First-principles data

MACE-MPA-0 (machine-learned potential) run on TaW5Nb [Fmm2] finished: shear modulus (Hill average) = 120.7 GPa, Young's modulus (Hill average) = 322.4 GPa, Poisson's ratio (Hill average) = 0.336, longitudinal speed of sound in a polycrystal = 5.354 km/s, transverse speed of sound in a polycrystal = 2.663 km/s, elastic Debye temperature = 348.6 K
HSE06 hybrid DFT run on RbScTe2 [P63/mmc] finished: lowest optical phonon at the zone centre (negative if imaginary) = 30.10 cm⁻¹
SevenNet-l3i5 (machine-learned potential) run on SnTe [P63/mmc], initialized in the NiAs-type phase finished: volume = 33 Å³/atom; vs lab value: SnTe (Fm-3m): volume = 31.45 Å³/atom (diffraction)
HSE06 hybrid DFT run on AgAl3Bi2Se2 [P-4m2], at 3 GPa finished: lattice constant a = 4.218 Å, lattice constant c = 12.07 Å, density = 5.912 g/cm³, mean distance to the nearest neighbour = 2.551 Å, shortest distance from Al to its first shell of neighbours = 2.456 Å, longest distance from Al to its first shell of neighbours = 2.658 Å
HSE06 hybrid DFT run on As2Ba5OTe [P4/mmm] finished: calculated band gap = 1.1 eV
HSE06 hybrid DFT run on C4SiTa2Zr4 [C2/m], external pressure of 4 GPa finished: volume = 14 Å³/atom
MACE-MPA-0 (machine-learned potential) run on InOSe2Y [P4/nmm] finished: shear modulus (Hill average) = 30.96 GPa, Young's modulus (Hill average) = 80.52 GPa, Poisson's ratio (Hill average) = 0.301, longitudinal speed of sound in a polycrystal = 4.362 km/s, transverse speed of sound in a polycrystal = 2.329 km/s, elastic Debye temperature = 276.5 K
r2SCAN meta-GGA run on CMo2N3Nb2 [P3m1], uniaxial [0001] strain of -1.2% finished: lattice constant a = 2.932 Å, lattice constant c = 11.36 Å, density = 8.474 g/cm³, mean distance to the nearest neighbour = 2.179 Å, shortest distance from N to its first shell of neighbours = 2.147 Å, longest distance from N to its first shell of neighbours = 2.297 Å
DFT (PBEsol) run on AgScSe2 [C2/m] finished: volume = 22 Å³/atom
DFT (PBEsol) run on AgAlGa4Se8 [P-42m], same cell size and shape as AgIn4AlSe8 (remark: doubtful: the gap is so narrow that the bands may be inverted) finished: hole mass (harmonic mean over directions) = 1.133 m_e
r2SCAN meta-GGA run on Mg2Pd5Ag3Au2 [Cm], at 7.5 GPa finished: calculated band gap = 0.0 eV
rVV10 run on P4SO6 [P21/c], at 1 GPa finished: volume = 15 Å³/atom
DFT (PBEsol) run on Au2FeN2Ni5 [I4/mmm] finished: net moment = 0.4 μB/atom
DFT-LDA run on GeNi [C2/m] finished: density of states within about 0.2 eV of the Fermi level = 0.376 states/eV per atom
MACE-MPA-0 (machine-learned potential) run on CaMgCu2Sb2 [P-3m1] finished: energy of formation = -0.4 eV/atom
mBEEF run on FePd5Sb [P4/mmm] (remark: doubtful: it includes the strain energy of another functional's geometry) finished: energy of formation = -0.4 eV/atom
HSE06 hybrid DFT run on BaO6PbRuSr [F-43m] (remark: not the ground state) finished: density of states within about 0.2 eV of the Fermi level = 0.092 states/eV per atom, spin polarisation near the Fermi level = 5.93 %, largest spin moment on one atom = 1.960 μB
r2SCAN+rVV10 run on Lu3Sb4Sc [Pm-3m] finished: volume = 27 Å³/atom
PET-OMat-S (machine-learned potential) run on Ni8P2Sb [C2/m] finished: volume = 12 Å³/atom
HSE12 run on CoRu7 [Fm-3m], biaxial ε∥ = +0.8%, (001) plane finished: calculated band gap = 0.0 eV
PET-OMat-S (machine-learned potential) run on Al9Nb4NiRu2 [P4mm] finished: shear modulus (Hill average) = 58.38 GPa, Young's modulus (Hill average) = 154.3 GPa, elastic constant C11 = 206.2 GPa, elastic constant C12 = 118.3 GPa, elastic constant C13 = 114.1 GPa, elastic constant C33 = 192.7 GPa
r2SCAN meta-GGA run on AsMg6Pd8Sb [P2/m], biaxial ε∥ = -0.5%, (001) plane finished: volume = 16 Å³/atom
r2SCAN meta-GGA run on Fe2Co3Ga [P-3m1], +1% biaxial strain in the (0001) plane finished: density of states within about 0.4 eV of the Fermi level = 0.288 states/eV per atom, spin polarisation near the Fermi level = 10.16 %, largest spin moment on one atom = 2.986 μB
vdW-DF-cx run on CuO2Zn [P3m1], uniaxial [1-100] strain of -2% finished: volume = 12 Å³/atom
r2SCAN+D3(BJ) run on Pt2SSe5Ti [P3m1] finished: volume = 21 Å³/atom
DFT (PBEsol) run on BiCrPt6 [P4/mmm] finished: energy of formation = -0.1 eV/atom
HSE06 hybrid DFT run on AuLuPd3 [P-1] finished: calculated band gap = 0.0 eV
DFT (PBEsol) run on Cu7Rh [P2/m] finished: energy of formation = 0.0 eV/atom
N12 run on Ag3Au3CoIn5 [P3m1] finished: energy of formation = 0.1 eV/atom
r2SCAN meta-GGA run on Ti2ZrGeO8 [I-42m] finished: density = 5.280 g/cm³, mean distance to the nearest neighbour = 1.867 Å, lattice constant a = 4.820 Å, lattice constant c = 10.49 Å, mean distance from the Ti site to its 4 nearest neighbours = 1.917 Å
PET-OMat-S (machine-learned potential) run on LaSb [P4/mmm] (remark: without LO-TO splitting) finished: top optical phonon = 93 cm-1
r2SCAN+rVV10+SOC run on Al2BaGa2O7 [P63/m], external pressure of 3 GPa finished: volume = 12 Å³/atom